DFT results

Calculations on EuSrO2 in Pm with HSE yield a magnetic moment per atom of 1.8 μ_B/atom.

Calculations on BaSrHf2O6 in P4/mmm with HSE yield a theoretical Eg (direct) of 5.497 eV.

With GGA-PBEsol, we obtain for PtPdAuCd in P2/m (+3% equibiaxial strain in (001)) an electronic density of states near the Fermi level (within about 0.2 eV) of 0.527 states/eV per atom, a mean Fermi velocity ⟨vF⟩ of 5.590 10⁵ m/s, a strain energy of 22.71 meV atom⁻¹ and an average in-plane normal stress (+ tensile, − compressive) of 6.964 GPa.

Calculations on Ni3Sn4 in C2/m (at 3 GPa) with LDA yield a volume per atom of 17 Å³ per atom. When Ni3Sn4 (C2/m) at ambient pressure is measured, the volume is 17.86 Å³/atom (diffraction).

With PET-OMAD-S (machine-learned potential), we obtain for Zn3PbSSe2Te in Pm a VRH shear modulus G of 17.73 GPa, a Hill Young's modulus EH of 46.38 GPa, a νH of 0.308, a polycrystalline longitudinal sound velocity of 3.339 km/s, a speed of sound (shear waves, polycrystal) of 1.759 km/s and a Debye temperature from elastic constants of 197.4 K.

Calculations on TiCrC2 in P4/mmm with GGA-PBE (remark: not the ground state) yield a formation energy per atom of -0.3 eV/atom.

With r²SCAN+rVV10, we obtain for TiWS2Se2 in P3m1 an electronic density of states near the Fermi level (within about 0.4 eV) of 0.164 states/eV per atom.

Calculations on double perovskite La2IrFeO6 with PBE+U yield a formation energy per atom of -2.6 eV/atom.